{"formula": "Zn2KBO3Cl2", "sg": "R32", "case": "Se incorporated on the Cl sublattice, on 1 of 8 sublattice sites", "xc": "DFT-PBEsol", "net spin moment of the cell [μB]": 1.001, "largest spin moment on one atom [μB]": 0.489}
{"formula": "AlH3", "sg": "Fd-3m", "case": "neutral missing H atom, supercell size: 64 atoms", "xc": "r2SCAN+D3(BJ)", "calculated widest gap near the Fermi level [eV]": 1.130, "calculated gap between filled and empty levels [eV]": 1.087, "lab value": "undoped AlH3 (R-3c): optical gap = 3.72 eV (powder, UV-vis diffuse reflectance absorption edge)"}
{"formula": "NiSi", "sg": "Pmmn", "case": "(010) surface, 6.5 Å film", "xc": "DFT-PBEsol", "surface energy [J/m2]": 1.9}
{"formula": "MoTiN2", "sg": "P-3m1", "xc": "MACE-MPA-0 (machine-learned potential)", "remark": "without LO-TO splitting", "top optical phonon [cm-1]": 547}